Computed values

triclinic C16H10HgN4O2 (P-1); r²SCAN+D3(BJ); V/N: 10 Å³/atom; vs observed: volume 10.44 Å³/atom (85 K, diffraction)
Ti3NiS6 (R-3), -3% uniaxial strain along [1-100]; r2SCAN; V/N: 17 Å³/atom; vs observed: unstrained Ti3NiS6 (R-3): volume 16.95 Å³/atom (diffraction)
tetragonal Mn2Fe3Ni2 (I4mm), -3% equibiaxial strain in (110); MEAM (force field); V/N: 12 Å³/atom
cubic VCu3 (Fm-3m); r2SCAN; V/N: 12 Å³/atom
hexagonal ZrNiGa (P-62m); optB88-vdW; V/N: 16 Å³/atom
cubic Nb6FeRh (Pm-3); r2SCAN; V/N: 17 Å³/atom
trigonal CsPdO6I (P312); SevenNet-l3i5 (machine-learned potential); V/N: 18 Å³/atom
monoclinic CrSbS2 (C2/m); SevenNet-l3i5 (machine-learned potential); V/N: 20 Å³/atom
hexagonal vanadium disilicide, -2% strain applied along the [0001] axis; PET-OMat-S (machine-learned potential); V/N: 13 Å³/atom; vs observed: unstrained VSi2 (P6422): volume 12.82 Å³/atom (diffraction)
orthorhombic CoPtNiSi3 (Pmm2); PET-OMat-S (machine-learned potential) (remark: doubtful: it relaxed to a cell whose proportions differ from the given one's by over 8%); V/N: 14 Å³/atom
cubic Pb7SnSe8 (Fm-3m), -0.5% equibiaxial strain in (001); PBEsol; V/N: 28 Å³/atom
hexagonal Hf3PdCoCuAl3 (P-6); PBEsol; V/N: 16 Å³/atom
beta-gallium oxide (C2/m); GFN1-xTB (tight binding); V/N: 11 Å³/atom; vs observed: volume 10.44 Å³/atom (273 K, diffraction)
trigonal diniobium carbide (P-3m1), +1.5% equibiaxial strain in (10-10); r2SCAN; V/N: 14 Å³/atom
pyrite-type lead dioxide, +1% equibiaxial strain in (001); AM05; V/N: 13 Å³/atom; vs observed: unstrained PbO2 (P42/mnm): volume 13.88 Å³/atom (diffraction)
ZrSn2S4Se2 (Cm), +1.6% uniaxial strain along [010]; PET-OMat-S+D3(BJ) (machine-learned potential); V/N: 24 Å³/atom
trigonal B6PAs3Sb2 (P3m1); r2SCAN; V/N: 15 Å³/atom
tetragonal Hf2VAl (P4/mmm); PBEsol; V/N: 18 Å³/atom
orthorhombic Lu4Sb3Se (Pmm2); r2SCAN; V/N: 27 Å³/atom
Ti3Al (Pm-3n); r2SCAN; V/N: 17 Å³/atom; vs observed: Ti3Al (P63/mmc): volume 16.72 Å³/atom (300 K, diffraction)
rhombohedral PbZrN2 (R-3m); SevenNet-0 (machine-learned potential); V/N: 15 Å³/atom
monoclinic ordered Mg2Cd0.5Hg0.5SnSe4 (Pm); r2SCAN; V/N: 28 Å³/atom
tetragonal HfSnO4 (P-4m2), pressurized to 12 GPa; PET-MAD-S 1.6 (machine-learned potential); V/N: 11 Å³/atom
orthorhombic Ta3Ti2W3 (Immm); HISS; V/N: 17 Å³/atom
cubic BaAlO3 (Pm-3m); LDA; V/N: 11 Å³/atom
Mn2IrCo2PdGa2 (Pmmm); PBEsol; V/N: 13 Å³/atom
rhombohedral PbZnS2 (R-3m), pressurized to 1.5 GPa; PBEsol; V/N: 20 Å³/atom
TaRhCu4 (F-43m); SevenNet-l3i5 (machine-learned potential); V/N: 13 Å³/atom
tetragonal CsIF (I4/mmm); r2SCAN; V/N: 34 Å³/atom
trigonal Ga5BP4Sb2 (P3m1); PET-OMAD-S (machine-learned potential); V/N: 21 Å³/atom
Cd5S3Te2 (Imm2), -0.75% biaxial strain in the (010) plane; PBEsol; V/N: 28 Å³/atom
triclinic Ta6S (P-1); r2SCAN; V/N: 17 Å³/atom; vs observed: volume 17.26 Å³/atom (diffraction)